Task: estimate the GFN1-xTB (tight binding) result for rhombohedral ordered Ge$_{0.1}$Si$_{0.9}$ (space group #160) (remark: without LO-TO splitting).
Answer: highest-frequency Γ mode without LO–TO splitting 443 cm-1

Q: What does rSCAN give for cubic LiTaPtCd intermetallic (space group #216)?
A: The mean atomic volume is 15.8 A^3/atom.

Q: What does r2SCAN meta-GGA give for monoclinic Mg$_5$NiO$_6$ (magnesium nickel oxide) (space group #12)?
A: The formation energy is -2.67 eV per atom.

Task: estimate the vdW-DF-cx result for orthorhombic Co$_4$Pt intermetallic (space group #71).
Answer: N(E) within ~0.2 eV of E$_F$ 1.136 states/eV per atom, near-E$_F$ spin polarization -69.11 % and maximum spin magnetic moment on a single atom 1.711 μ_B

Task: estimate the r2SCAN meta-GGA result for tetragonal RuCoNiAl$_3$ intermetallic (space group #99) (+1% isotropic strain within the (001) plane).
Answer: ab-plane electron-phonon resistivity at 300 K 8.953 micro-ohm cm, ρ$_c$ (phonon-limited, 300 K) 9.603 micro-ohm cm, electron-phonon mass enhancement parameter λ 0.147 and average distance an electron travels between collisions at 300 K 23.34 nm

Q: What does DFT (PBEsol) give for KNbO3 (space group Amm2) (remark: without LO-TO splitting)?
A: The highest-frequency Γ mode without LO–TO splitting is 576 cm-1.
Experimentally, it has a highest zone-centre phonon of 602 cm⁻¹ (orthorhombic perovskite, ceramic, 300 K, Raman scattering).

Q: What does DFT (PBEsol) give for tetragonal ZnTlAlS$_4$ (zinc thallium aluminum sulfide) (space group #82)?
A: The stiffness matrix element C33 is 55.98 GPa, the stiffness matrix element C44 is 25.56 GPa, the Hill-averaged Poisson ratio is 0.271, the polycrystalline longitudinal elastic wave velocity v$_l$ is 3.874 km s⁻¹, the transverse wave speed c$_T$ in a polycrystalline solid is 2.170 km s⁻¹ and the Debye temperature derived from elastic moduli is 256.1 K.

Task: estimate the MACE-MPA-0+D3(BJ) (machine-learned potential) result for In5GaNP4As (space group R3).
Answer: mean atomic volume 23.1 A^3/atom

Task: estimate the DFT (PBEsol) result for orthorhombic Cu$_2$CdGeS$_2$Te$_2$ (space group #42).
Answer: mean atomic volume 23.4 A^3/atom

Q: What does B1WC give for orthorhombic Cd$_2$HgS$_2$Te (space group #44)?
A: The calculated E$_g$ is 0.87 eV.

Q: What does r2SCAN meta-GGA give for monoclinic Sr$_2$WO$_5$ (strontium tungsten oxide) (space group #15)?
A: The formation energy is -2.91 eV per atom.

Task: estimate the DFT (PBEsol) result for monoclinic Mo$_3$Cu intermetallic (space group #10).
Answer: transverse wave speed c$_T$ in a polycrystalline solid 2.771 km s⁻¹ and Debye temperature derived from elastic moduli 380.6 K

Q: What does HISS give for orthorhombic ordered In$_{0.4}$Al$_{0.6}$Sb (space group #44)?
A: The calculated E$_g$ is 1.75 eV.

Task: estimate the HSE06 hybrid DFT result for monoclinic YNbO$_4$ (yttrium niobium oxide) (space group #13).
Answer: calculated smallest direct gap 5.429 eV
Experiment gives YNbO4 (monoclinic fergusonite, C2/c) a band gap of 4.56 eV (powder, 300 K, diffuse reflectance).

Task: estimate the DFT (PBEsol) result for InAl3P3As (space group Pmm2) (+1.5% biaxial strain in the (001) plane, other dimensions held).
Answer: strain energy 5.285 meV per atom and mean in-plane normal stress in the tension-positive convention 2.467 GPa

Q: What does DFT (PBEsol) give for FeB-type MnB (+1% isotropic strain within the (100) plane) (remark: without LO-TO splitting)?
A: The highest-frequency Γ mode without LO–TO splitting is 757 cm-1.